First-principles data

## As (Pm-3m)
PBE results
bulk modulus: 79 GPa
lab value: As (R-3m): bulk modulus = 59 GPa

## ZrMoP₂Cl₂, ultrathin sheet
HSE06 results
calculated band gap: 0.0 eV

## Pb₂HfTiO₆ (P4mm, #99)
SCAN results
hole mass (harmonic mean over directions): 0.538 m_e

## Mn3SnN (R-3m), at 12 GPa
LDA results
density of states within about 0.4 eV of the Fermi level: 0.934 states/eV per atom
largest spin moment on one atom: 1.120 μB
lab value: Mn3SnN (T1 tetragonal (c/a > 1)) at ambient pressure: ordered moment = 3.5 μB (for Mn, Mn(III) site, approximate, preliminary data, neutron diffraction)

## ZrSiC2 (Cm), -3% uniaxial strain along [001]
HSE06@PBE results
calculated band gap: 0.6 eV

## Al₄Ta₃C₆ (R3̄m, #166), at the lattice parameters of Al₄Hf₃C₆
PBEsol results
density of states within about 0.4 eV of the Fermi level: 0.221 states/eV per atom

## TaMoS4 (P-6m2)
PBE+D3(BJ) results
lattice constant a: 3.227 Å
lattice constant c: 12.00 Å
density: 6.218 g/cm³
mean distance to the nearest neighbour: 2.433 Å
shortest distance from Ta to its first shell of neighbours: 2.450 Å
longest distance from Ta to its first shell of neighbours: 2.450 Å

## hafnium oxide (P3̄m1, #164)
r²SCAN+rVV10 results
calculated smallest direct gap: 5.407 eV
lab value: HfO2 (monoclinic, P21/c): smallest direct gap = 5.61 eV (powder, 300 K, diffuse reflectance)